Calculated properties

At the r²SCAN+SOC level, Ca1 N2 Sr1 Zn1 (No. 107) shows a volume of 18 Å³ per atom.
At the PET-OMat-S (machine-learned potential) level, Cu1 Ir1 Mg4 (No. 123) shows a volume of 17 Å³ per atom.
According to r²SCAN+rVV10, Fe5 Ru1 Si3 Ti3 (No. 44) has a volume of 12 Å³ per atom.
At the PBEsol level, Cd3ZnTe4 (Pmc21) shows a volume of 33 Å³ per atom.
At the r2SCAN level, ordered AgAlS0.5Te1.5 (No. 5) shows a volume of 28 Å³ per atom.
In the lab, Co3B (Pnma) shows a volume of 9.54 Å³/atom (diffraction). According to MACE-MPA-0 (machine-learned potential), Co3B (Pnma) has a volume of 9 Å³ per atom.
Measurements on Ag2HgS2 (P21/c) find a volume of 20.34 Å³/atom (diffraction). According to r2SCAN, imiterite Ag2HgS2 has a volume of 21 Å³ per atom.
According to r2SCAN, HfCu3 (Pmmn) has a volume of 14 Å³ per atom.
According to PBEsol, Hf2ZrRu3Co3Al3 (Imm2) has a volume of 14 Å³ per atom.
According to BEEF-vdW, Be1 S1 Te1 Zn1 (No. 8) has a volume of 22 Å³ per atom.
At the rev-vdW-DF2 level, ordered Ge2ZnO2Br0.5Cl1.5 (No. 1) shows a volume of 18 Å³ per atom.
At the PBEsol level, FeCo6Ga5 (Cmmm) shows a volume of 11 Å³ per atom.
At the rVV10 level, As2 F12 Zn1 (No. 2) shows a volume of 12 Å³ per atom.
According to r2SCAN, As2 Fe3 P1 Ti3 (No. 174) has a volume of 13 Å³ per atom.
According to r2SCAN, Co2 O6 Sn1 Ti1 (No. 146) has a volume of 11 Å³ per atom.
At the rVV10 level, Bi3 S4 Sb3 Te5 (No. 1) shows a volume of 31 Å³ per atom.